Calculated properties

- Li3Nb16O32 in P-1: r²SCAN heat of formation -2.67 eV per atom
- Rb2InGaTe4 in I-42m: r²SCAN+rVV10 heat of formation -0.87 eV per atom
- Cr1 O4 Ta1 in I41md, tetragonal: PBE0 heat of formation -2.73 eV per atom
- Bi1 Ru1 Se1 in P21/c, monoclinic: r²SCAN heat of formation -0.30 eV per atom
- LiAlTe2 in I-42d: r²SCAN+rVV10 heat of formation -0.83 eV per atom
- Sc2HfO5 in P-1: r²SCAN heat of formation -3.83 eV per atom
- B2 YIr in Pm-3m, cubic: r²SCAN heat of formation -0.86 eV per atom [measured: formation enthalpy -132 kJ/mol (powder, direct synthesis calorimetry at 1473 K)]
- CuNbF8 in P21/c: r²SCAN+rVV10 heat of formation -2.67 eV per atom
- As4 Ba3 Sn2 in P21/c, monoclinic: r²SCAN+rVV10 heat of formation -1.02 eV per atom
- CsCuThTe3 in Cmcm: r²SCAN+rVV10 heat of formation -1.19 eV per atom
- B1 Be1 Co1 in Pnma, orthorhombic: r²SCAN heat of formation -0.24 eV per atom
- Nb2 O10 Sr5 in C2221, orthorhombic: r²SCAN heat of formation -3.12 eV per atom
- Hf2AlN MAX phase: r²SCAN+rVV10 heat of formation -1.21 eV per atom
- As1 Cu24 Se11 in P1, triclinic: r²SCAN heat of formation -0.11 eV per atom
- Ti2SnO5 in Cmcm: r²SCAN heat of formation -2.66 eV per atom
- P2 Ru2 Th1 in Pnma, orthorhombic: r²SCAN heat of formation -1.05 eV per atom